Simulation summary

1. Ba1 F6 Ge1 in R-3m: DFT-r2SCAN volume 13.8 Å³ per atom [experimental value: volume = 13.63 Å³/atom (diffraction)]
2. Co1 Cu1 Mn3 Zr1 in R3m: DFT (LDA) (remark: doubtful: it includes the strain energy of another functional's geometry) formation energy from the elements -0.04 eV per atom
3. Al1 B7 P8 in P3m1: WC calculated band gap 0.61 eV
4. Au3 In1 in Pmmn, -2% uniaxial strain along [001]: DFT-r2SCAN cell length b 6.100 Å, D_calc 15.96 g/cm3, nearest-neighbor distance averaged over all atoms 2.909 Å, mean ε_trans 0.864 % [experimental value: Au3 In1 (Pmmn): a = 4.746, b = 5.864, c = 5.168 Å (diffraction, on the paper's own axes)]
5. Hf1 O1 Sn1 in P3m1: DFT (LDA) softest optical mode frequency at q = 0 (negative if unstable) 63.70 1/cm
6. Ba1 Ge1 Sr1 in F-43m: DFT-PBEsol bulk modulus 25 GPa
7. Ca2 Sn1 Te3 in Immm, +2% uniaxial strain along [010]: HISS+SOC calculated minimum direct band gap 1.698 eV
8. Be1 Mg3 Te4 in P-43m: r2SCAN+D3(BJ)-ATM calculated band gap 2.97 eV
9. I6 In2 La1 Na1 in R3: DFT-PBEsol bulk modulus 14 GPa
10. lithium niobite (LiNbO2), +2% biaxial strain in the (10-10) plane: DFT-HSE06 volume 9.7 Å³ per atom [experimental value: unstrained LiNbO2 (P63/mmc): volume = 9.66 Å³/atom (diffraction)]
11. La1 Pt2 Sc1 in Amm2: DFT-PBEsol transverse acoustic velocity vT in polycrystalline form 1.688 km s⁻¹, Debye temperature from elastic constants 204.3 K
12. LaGa2Sb in P4/mmm: MS-B86bl density of electronic states g(E) within roughly 0.2 eV on either side of the Fermi level 0.407 states/eV per atom
13. YGaF6 in Fm-3m: DFT (LDA) calculated band gap 6.70 eV
14. Al2 B1 Ga1 P4 in Pmm2, at 1.5 GPa: DFT-r2SCAN calculated band gap 1.21 eV
15. Sr2AgAuPSb in Cm: DFT-PBEsol transverse acoustic velocity vT in polycrystalline form 2.151 km s⁻¹, Debye temperature from elastic constants 243.5 K
16. wolframite NiWO4, +0.75% biaxial strain in the (010) plane: SCAN+rVV10 (remark: not the ground state) total magnetic moment per atom 0.33 μ_B/atom